First-principles data

Task: estimate the DFT-PBEsol result for YB2C2 (P4/mbm).
Answer: bulk elastic modulus 186 GPa
Measurements on YB2C2 (P4/mbm) find a bulk modulus of 116 GPa (polycrystal).

Task: estimate the DFT-PBEsol result for CsCl-type LaIn.
Answer: bulk elastic modulus 54 GPa

Task: estimate the DFT-PBEsol result for zinc-blende beryllium monosulfide (F-43m).
Answer: bulk elastic modulus 97 GPa
In the lab, it shows a bulk modulus of 105 GPa.

Task: estimate the DFT-r2SCAN result for TaVC (P3m1).
Answer: bulk elastic modulus 250 GPa